Calculated properties

orthorhombic CaLi2Si in Pmmn, No. 59; r²SCAN; field gradient Vzz (Li) 0.26 ×10²¹ V/m²; field gradient's asymmetry (Li) 0.22; quadrupole coupling size (Li) 0.251 MHz; highest NQR line (Li) 0.127 MHz; field gradient Vzz (Ca) -1.37 ×10²¹ V/m²; field gradient's asymmetry (Ca) 0.35
C2H7CoO8P in P21/c; r²SCAN+U+rVV10; volume 8 Å³/atom [experiment: volume = 8.55 Å³/atom (130 K, diffraction)]
monoclinic Ag5Pd2Ba4 in P2/m, No. 10; r²SCAN; formation energy -0.3 eV/atom
K2SrU2O7 in I4/mmm; r²SCAN+U; electron mass (in the ab plane) 3.1 m_e